First-principles data

Ni6MnBi (Fm-3m), (1+1) SL | PET-OMat-S (machine-learned potential) | heat of formation 0.07 eV per atom
LiYbAg2SbP (P3m1), (1+1) SL | DFT (PBEsol) | heat of formation -0.54 eV per atom
KScO2 (P63/mmc) | DFT (PBEsol) | heat of formation -2.86 eV per atom
Ti10VCr (P-62m), 2 + 2 superlattice | SevenNet-0 (machine-learned potential) | heat of formation 0.02 eV per atom
MoRuSi (Pnma) | r2SCAN+SOC (remark: doubtful: it includes the strain energy of another functional's geometry) | heat of formation -0.40 eV per atom
Ti2TaWMo2Co2 (Pmm2), (1+1) SL | MACE-MPA-0 (machine-learned potential) | heat of formation -0.04 eV per atom
IrSn4 (Ccce) | DFT (PBEsol) | heat of formation -0.25 eV per atom
Cs2Au2TeSe (C2/m), 2 + 2 superlattice | DFT (r2SCAN) | heat of formation -0.85 eV per atom
RbKCdO2 (I4mm) | SevenNet-l3i5+D3(BJ) (machine-learned potential) | heat of formation -1.14 eV per atom
Sr6SeTeS4 (C2) | DFT (r2SCAN) | heat of formation -2.35 eV per atom
PdAgAuSe (Amm2), (1+1) SL | DFT (r2SCAN) | heat of formation -0.08 eV per atom
Heusler TiCo2Sn | SOGGA | heat of formation -0.46 eV per atom [measured: formation enthalpy -154 kJ/mol (powder, 298 K, high-temperature direct synthesis calorimetry)]
LaCuAu2 (Cmcm) | DFT (r2SCAN) | heat of formation -0.55 eV per atom
SrNiRuSiGe (Imm2), (1+1) SL | DFT-LDA (remark: doubtful: it includes the strain energy of another functional's geometry) | heat of formation -0.60 eV per atom
Au6CuPdIn2 (P3m1), (1+1) SL | hybrid DFT (HSE06) (remark: doubtful: it includes the strain energy of another functional's geometry) | heat of formation -0.08 eV per atom
Mg2Ag2AsP (P4/nmm), 4 + 4 superlattice | hybrid DFT (HSE06) | heat of formation -0.35 eV per atom
TiCl2I2 (Cmmm) | MS-B86bl (remark: doubtful: it includes the strain energy of another functional's geometry) | heat of formation -1.03 eV per atom
Cu3Ag3Al2 (P21/m), 2 + 2 superlattice | SevenNet-l3i5 (machine-learned potential) | heat of formation -0.09 eV per atom
GeHfO3 (R3m) | DFT-LDA (remark: doubtful: it includes the strain energy of another functional's geometry) | heat of formation -2.77 eV per atom
scandium antimonide (ScSb) (P63/mmc) | vdW-DF-cx (remark: doubtful: it includes the strain energy of another functional's geometry) | heat of formation -1.00 eV per atom [measured: ScSb (Fm-3m): formation enthalpy -224 kJ/mol, or -1.161 eV/atom (298 K, direct synthesis calorimetry)]
ordered Ta0.5Nb0.5Pd (Pmma), (1+1) SL | DFT (PBEsol) | heat of formation -0.33 eV per atom
HfTiWAl2Ga (Cm), (1+1) SL | hybrid DFT (HSE06) | heat of formation -0.34 eV per atom
ordered PbSe0.5S0.5 (R-3m), (2+2) SL | DFT (PBEsol) | heat of formation -0.55 eV per atom
NbPd3 (Pmmn) | hybrid DFT (HSE06) (remark: doubtful: it includes the strain energy of another functional's geometry) | heat of formation -0.55 eV per atom
Sc2GeS (R-3m) | RPA@r2SCAN (remark: doubtful: it includes the strain energy of another functional's geometry) | heat of formation -1.47 eV per atom
Rb2InGaAs2H2 (P3m1), (1+1) SL | DFT (r2SCAN) | heat of formation -0.46 eV per atom
Fe6SiGe (Pm-3), 1 + 1 superlattice | DFT (PBEsol) | heat of formation -0.22 eV per atom
YGaGe2 (P4/mmm) | hybrid DFT (HSE06) | heat of formation -0.46 eV per atom
Sc3InSe3S3 (R3), (1+1) SL | DFT (r2SCAN) | heat of formation -1.69 eV per atom
Pt2NiGa (I4/mmm) | DFT (PBEsol) | heat of formation -0.43 eV per atom
Ni2TeS6 (P-31m) | DFT-LDA (remark: doubtful: it includes the strain energy of another functional's geometry) | heat of formation -0.27 eV per atom
AgAl (P21/m) | DFT-LDA (remark: doubtful: it includes the strain energy of another functional's geometry) | heat of formation -0.10 eV per atom